First-principles data

1. Ca in P63/mmc: r2SCAN V/N 43.3 Å³ per atom; vs experimental value: Ca (Fm-3m): volume 43.34 Å³/atom (diffraction)
2. Zr4Co3Rh in Pm: r2SCAN partial DOS of Zr 4d states at EF per eV and Zr atom 0.55, partial DOS of Co 3d states at EF per eV and Co atom 0.40, partial DOS of Rh 4d states at EF per eV and Rh atom 0.17
3. AgTe2S4 in C2/m: r2SCAN+rVV10 single-crystal elastic constant C46 3.5 GPa
4. ScNi2B4 in Immm: r2SCAN bare conduction-electron plasma energy Ep 3.90 eV, lowest bare plasma energy over all polarisations 3.49 eV, lowest bulk plasmon energy 20.82 eV, plasmonic figure of merit −ε′/ε″ at 633 nm 0.00, total solar absorptance of an opaque surface 47 %, fraction of daylight transmitted by a 10-nm-thick film 27 %